| Crystal | Symmetry | System | Method | Result | measured |
|---|---|---|---|---|---|
| tetragonal Ta$_5$Fe | P4/mmm | - | PBEsol+SOC | DOS within ~0.2 eV of E$_F$ 0.878 states/eV per atom; maximum spin magnetic moment on a single atom 0.919 μB; maximum absolute local orbital moment 0.048 μB | - |
| cubic UB$_{12}$ | Fm$\bar{3}$m | - | GGA-PBEsol | formation energy from the elements -0.3 eV per atom | formation enthalpy -103.5 kcal/mol (298 K) |
| trigonal Al$_6$NP$_4$As | P3m1 | - | GFN1-xTB (tight binding) | lowest q = 0 optical phonon frequency ν$_{opt}$ (minus sign if imaginary) 40.89 cm-1 | - |
| Mn7CuN2 | P4/mmm | - | MACE-MPA-0 (machine-learned potential) | volume 11 Å³ per atom | - |
| cubic Zn$_2$SiSe$_4$ | Fd$\bar{3}$m | - | WC | formation energy from the elements -0.3 eV per atom | - |
| orthorhombic Pd$_2$As | Cmc2$_1$ | (001)-plane biaxial strain: -3.6% | GGA-PBEsol | volume 15 Å³ per atom | unstrained Pd2As (Cmc21): volume 14.98 Å³/atom (diffraction) |
| LiGaCl4 | I-4 | - | PET-MAD-S 1.6 (machine-learned potential) | G$_{Hill}$ 4.51 GPa; Young's modulus E in the Hill approximation 11.11 GPa; elastic stiffness coefficient c$_{11}$ 10.03 GPa; elastic stiffness coefficient c$_{12}$ 2.53 GPa; elastic stiffness coefficient c$_{13}$ 7.42 GPa; elastic stiffness coefficient c$_{33}$ 15.34 GPa | - |
| hexagonal InBi$_2$ | P6/mmm | +0.8% uniaxial deformation along [1$\bar{1}$00] | r²SCAN | unit cell dimension a 5.742 Å; lattice constant c 3.321 Å; crystal density 9.412 g/cm3; average nearest-neighbour interatomic distance 3.306 Å; min. Bi–1NN distance 3.298 Å; first-shell Bi bond distance (max.) 3.731 Å | - |
| monoclinic CsKPH$_5$ | Cm | - | PET-MAD-S 1.6 (machine-learned potential) | lowest q = 0 optical phonon frequency ν$_{opt}$ (minus sign if imaginary) 46.26 cm-1 | - |
| cubic InTe | Fm$\bar{3}$m | - | r2SCAN+rVV10 | bulk modulus K 49 GPa | bulk modulus 69.7 GPa (6-coordinate) |
| triclinic BaSrY$_2$O$_5$ | P$\bar{1}$ | (001)-plane biaxial strain: +1.5% | PET-OMat-S (machine-learned potential) | ΔE vs. the undeformed cell 3.215 meV atom⁻¹; mean in-plane normal stress in the tension-positive convention 1.968 GPa | - |
| β-BiNbO$_4$ | - | - | r²SCAN | first-shell O bond distance (max.) 2.368 Å | - |
| trigonal Ba$_6$IrO | P$\bar{3}$1m | - | r²SCAN | formation energy from the elements -0.7 eV per atom | - |
| tetragonal Fe$_4$Al$_3$Ge | P4/mmm | - | GGA-PBEsol | unit cell dimension a 2.846 Å; lattice constant c 11.33 Å; crystal density 6.822 g/cm3; average nearest-neighbour interatomic distance 2.447 Å | - |
| cubic SnSe$_2$ | Fd$\bar{3}$m | - | r²SCAN | formation energy from the elements -0.4 eV per atom | SnSe2 (P-3m1): formation enthalpy -124.7 kJ/mol (298 K) |
| hexagonal ScHfNi$_4$Al$_2$ | P$\bar{6}$m2 | - | TM | formation energy from the elements -0.6 eV per atom | - |